Simulation summary

Zn3CdS4 (P-43m) by MACE-MPA-0 (machine-learned potential) -> highest phonon frequency at q = 0 for the cell used in the calculation 299.6 cm^-1
Si2CGe (R3m), (11-20) surface, 8.5 Å film by DFT (PBEsol) -> E_vac − E_F 4.54 eV
Ta2NbCN2 (Amm2) by PET-OMAD-S (machine-learned potential) -> bulk modulus K 287 GPa
Ga3AlO6 (R3), neutral O vacancy (V_{O}) (site 1 of 2), supercell of 40 atoms by DFT (PBEsol) -> calculated widest gap in the density of states around E_F 2.475 eV, calculated energy gap between occupied and unoccupied states 2.475 eV; vs measured: Al0.5Ga1.5O3 (alloy, monoclinic beta, C2/m): band gap = 5.15 eV (film, XPS energy loss onset)
AlInO3 (P6_3/mmc), (10-10)-oriented surface, 8.5 Å thick layer by DFT (PBE) -> VBM depth below vacuum 5.83 eV
hcp Y (P6_3/mmc), (0001)-oriented surface, 8.4 Å thick layer by DFT-LDA -> electronic DOS in a window of about ±0.2 eV centered on the Fermi energy 1.899 states/eV per atom
Sc4InB2N7 (Cm) by DFT (PBE) -> heat of formation -0.96 eV/atom
MgCdSSe (P3m1), (11-20)-oriented surface, 8.3 Å thick layer by GLLB-SC -> calculated smallest direct gap 4.201 eV